DFT results

Formula, Space group, System, experiment, Functional, Result
PdPtAsI, -, two-dimensional structure, -, DFT-PBEsol, lattice constant a 3.949 Å; mean distance to the nearest neighbour 2.537 Å; height between the outermost atoms 3.555 Å; shortest distance from As to its first shell of neighbours 2.376 Å; longest distance from As to its first shell of neighbours 2.376 Å
orthorhombic PrV₂CSb, #63, -, -, DFT-PBE, lattice constant a 3.985 Å; lattice constant b 11.65 Å; lattice constant c 7.820 Å
monoclinic ordered Sc₀.₅In₀.₅N, #12, ε_biax = -0.8% in the (001) plane, -, DFT-PBEsol, lattice constant a 21.05 Å; lattice constant b 3.202 Å; lattice constant c 5.627 Å; density 6.610 g/cm³; mean distance to the nearest neighbour 2.250 Å; shortest distance from Sc to its first shell of neighbours 2.209 Å
hexagonal VSi₂, -, -3% axial strain in the [11-20] direction, "unstrained VSi2 (C40, P6222): a = 4.56, c = 6.36 Å, density 4.71 g/cm³ (calculated from X-ray cell)", DFT-PBE, lattice constant a 4.549 Å; lattice constant c 6.392 Å; density 4.743 g/cm³; mean distance to the nearest neighbour 2.487 Å; shortest distance from V to its first shell of neighbours 2.501 Å; longest distance from V to its first shell of neighbours 2.686 Å
AlIn3N2As2, Pm, -2.25% uniaxial strain along [100], -, DFT-PBEsol, lattice constant a 5.054 Å; lattice constant b 3.667 Å; lattice constant c 8.100 Å; density 6.077 g/cm³; mean distance to the nearest neighbour 2.182 Å; shortest distance from Al to its first shell of neighbours 1.875 Å
tetragonal Pb₂TiVO₆, #123, -, -, DFT (LDA), lattice constant a 3.847 Å; lattice constant c 7.707 Å; density 8.871 g/cm³; mean distance to the nearest neighbour 2.073 Å
TaVN2, P3m1, -, -, DFT-PBE, lattice constant a 3.094 Å; lattice constant c 5.765 Å; density 9.027 g/cm³; mean distance to the nearest neighbour 1.910 Å; shortest distance from Ta to its first shell of neighbours 2.009 Å; longest distance from Ta to its first shell of neighbours 2.127 Å
tetragonal Hf₂ZrSnS₈, #111, under 5 GPa pressure, -, DFT (LDA), lattice constant a 6.065 Å; lattice constant c 6.108 Å; density 6.085 g/cm³; mean distance to the nearest neighbour 2.453 Å; mean distance from the Sn site to its 4 nearest neighbours 2.383 Å
Mo2C, Pbcn, -3% uniaxial strain along [100], "Mo2C (Pbcn): a = 4.731 Å (powder XRD, on the paper's own axes); unstrained Mo2C (orthorhombic, Pbcn): density 9.18 g/cm³ (298 K)", DFT-PBE, lattice constant a 4.605 Å; lattice constant b 6.113 Å; lattice constant c 5.269 Å; density 9.131 g/cm³; mean distance to the nearest neighbour 2.095 Å; shortest distance from Mo to its first shell of neighbours 2.095 Å
trigonal TaSiC₂, #156, -, -, DFT-PBEsol, lattice constant a 3.214 Å; lattice constant c 16.32 Å; density 7.950 g/cm³; mean distance to the nearest neighbour 1.959 Å; shortest distance from C to its first shell of neighbours 1.878 Å; longest distance from C to its first shell of neighbours 2.131 Å
orthorhombic AuPb₄, #68, starting from the Ccca structure, -, DFT-PBEsol, lattice constant a 6.902 Å; lattice constant b 12.07 Å; lattice constant c 6.775 Å; density 12.07 g/cm³; mean distance to the nearest neighbour 2.936 Å; shortest distance from Au to another atom 2.936 Å
tetragonal Gd₂Ir₅NiC₂, #127, -, -, PBE+U, lattice constant a 9.320 Å; lattice constant c 3.288 Å
trigonal Ga₂AlAs₃, #156, -, -, DFT-PBE, lattice constant a 4.072 Å; lattice constant c 9.967 Å; density 4.540 g/cm³; mean distance to the nearest neighbour 2.490 Å; shortest distance from Ga to its first shell of neighbours 2.494 Å; longest distance from Ga to its first shell of neighbours 2.502 Å
trigonal NbSn₂S₆, #164, under 2 GPa pressure, -, rVV10, lattice constant a 3.608 Å; lattice constant c 17.01 Å; density 4.527 g/cm³; mean distance to the nearest neighbour 2.567 Å; shortest distance from Nb to its first shell of neighbours 2.539 Å; longest distance from Nb to its first shell of neighbours 2.539 Å
orthorhombic FeCoNi, #44, -1% axial strain in the [010] direction, -, DFT-PBEsol, lattice constant a 2.456 Å; lattice constant b 3.480 Å; lattice constant c 7.483 Å; density 9.009 g/cm³; mean distance to the nearest neighbour 2.456 Å; shortest distance from Fe to its first shell of neighbours 2.456 Å
orthorhombic ordered W₀.₅Mo₀.₅O₃, #25, -, -, DFT-PBE, lattice constant a 3.791 Å; lattice constant b 7.534 Å; lattice constant c 4.041 Å; density 5.407 g/cm³; mean distance to the nearest neighbour 1.824 Å; longest distance from W to its first shell of neighbours 1.912 Å
rhombohedral CaCN₂, #166, -, "a = 3.68, c = 14.88 Å (F5_1 type), density 2.29 g/cm³ (hexagonal, 298 K)", DFT-r2SCAN, lattice constant a 3.689 Å; lattice constant c 14.83 Å; density 2.284 g/cm³; mean distance to the nearest neighbour 1.539 Å
MgZn2O3, Cm, -2% uniaxial strain along [010], -, DFT-PBE, lattice constant a 12.02 Å; lattice constant b 3.231 Å; lattice constant c 7.798 Å; density 4.591 g/cm³; mean distance to the nearest neighbour 1.989 Å; shortest distance from Zn to its first shell of neighbours 1.995 Å
SnS, -, "sheet, +0.8% uniaxial strain along a shortest lattice vector", -, DFT-PBEsol, lattice constant a 4.072 Å; lattice constant b 4.076 Å; mean distance to the nearest neighbour 2.556 Å; height between the outermost atoms 2.824 Å; shortest distance from S to its first shell of neighbours 2.556 Å; longest distance from S to its first shell of neighbours 2.789 Å
SnZn3Te4, P4/mmm, at 1 GPa, -, DFT-r2SCAN, lattice constant a 4.170 Å; lattice constant c 11.61 Å; density 6.788 g/cm³; mean distance to the nearest neighbour 2.827 Å; shortest distance from Zn to its first shell of neighbours 2.786 Å; longest distance from Zn to its first shell of neighbours 3.016 Å
orthorhombic Mg₂CdWO₆, #44, -, -, DFT-r2SCAN, lattice constant a 6.061 Å; lattice constant b 6.345 Å; lattice constant c 7.747 Å; density 4.914 g/cm³; mean distance to the nearest neighbour 1.922 Å
tetragonal ordered GaAs₀.₅Sb₀.₅, #115, under 2 GPa pressure, -, DFT-PBE, lattice constant a 5.262 Å; lattice constant c 3.051 Å; density 6.605 g/cm³; mean distance to the nearest neighbour 2.716 Å; shortest distance from Sb to its first shell of neighbours 2.818 Å; longest distance from Sb to its first shell of neighbours 3.331 Å
orthorhombic ordered Sn₀.₂Si₀.₃Ge₀.₅, #44, ε_biax = +1% in the (001) plane, -, DFT-PBE, lattice constant a 4.166 Å; lattice constant b 20.89 Å; lattice constant c 5.775 Å; density 4.525 g/cm³; mean distance to the nearest neighbour 2.475 Å; shortest distance from Ge to its first shell of neighbours 2.425 Å
h-WO₃, #191, under 10 GPa pressure, "WO3 (P21/c) at ambient pressure: density 7.16 g/cm³; WO3 (P6/mmm) at ambient pressure: a = 7.298, c = 3.899 Å (diffraction)", DFT-PBEsol, lattice constant a 7.244 Å; lattice constant c 3.745 Å; density 6.786 g/cm³; mean distance to the nearest neighbour 1.874 Å; shortest distance from O to its first shell of neighbours 1.872 Å; longest distance from O to its first shell of neighbours 1.875 Å
trigonal In₆As₅N, #157, ε_biax = -2.4% in the (0001) plane, -, DFT-r2SCAN, lattice constant a 7.054 Å; lattice constant c 6.943 Å; density 5.980 g/cm³; mean distance to the nearest neighbour 2.419 Å; shortest distance from N to its first shell of neighbours 2.178 Å; longest distance from N to its first shell of neighbours 2.191 Å
monoclinic AlBN₂, #8, ε_biax = +0.5% in the (001) plane, -, DFT-PBE, lattice constant a 11.46 Å; lattice constant b 2.689 Å; lattice constant c 4.898 Å; density 3.063 g/cm³; mean distance to the nearest neighbour 1.594 Å; shortest distance from Al to its first shell of neighbours 1.869 Å
tetragonal CsNaPb₂Br₆, #123, under 2 GPa pressure, -, DFT-PBEsol, lattice constant a 5.691 Å; lattice constant c 11.44 Å; density 4.703 g/cm³; mean distance to the nearest neighbour 3.067 Å; shortest distance from Cs to its first shell of neighbours 4.024 Å; longest distance from Cs to its first shell of neighbours 4.249 Å
orthorhombic Ir₂Co₃, #71, -, -, DFT-PBE, lattice constant a 2.647 Å; lattice constant b 3.649 Å; lattice constant c 12.93 Å; density 14.92 g/cm³; mean distance to the nearest neighbour 2.471 Å; shortest distance from Co to its first shell of neighbours 2.386 Å
tetragonal BaSnO₂S, #123, -, -, DFT-PBE, lattice constant a 4.274 Å; lattice constant c 5.062 Å; density 5.748 g/cm³; mean distance to the nearest neighbour 2.393 Å
rhombohedral La₂PbHfO₆, #148, ε_biax = +3% in the (0001) plane, -, DFT-PBE, lattice constant a 6.392 Å; lattice constant c 14.68 Å; density 7.284 g/cm³; mean distance to the nearest neighbour 2.233 Å; shortest distance from O to its first shell of neighbours 2.120 Å; longest distance from O to its first shell of neighbours 2.120 Å
rhombohedral Ti₄CN₃, #166, ε_biax = +1.5% in the (0001) plane, -, DFT-PBEsol, lattice constant a 3.034 Å; lattice constant c 29.04 Å; density 5.282 g/cm³; mean distance to the nearest neighbour 2.123 Å; shortest distance from Ti to its first shell of neighbours 2.119 Å; longest distance from Ti to its first shell of neighbours 2.148 Å
orthorhombic WMo₆, #69, -, -, DFT-PBEsol, lattice constant a 3.132 Å; lattice constant b 4.433 Å; lattice constant c 31.06 Å; density 11.70 g/cm³; mean distance to the nearest neighbour 2.712 Å; shortest distance from W to its first shell of neighbours 2.714 Å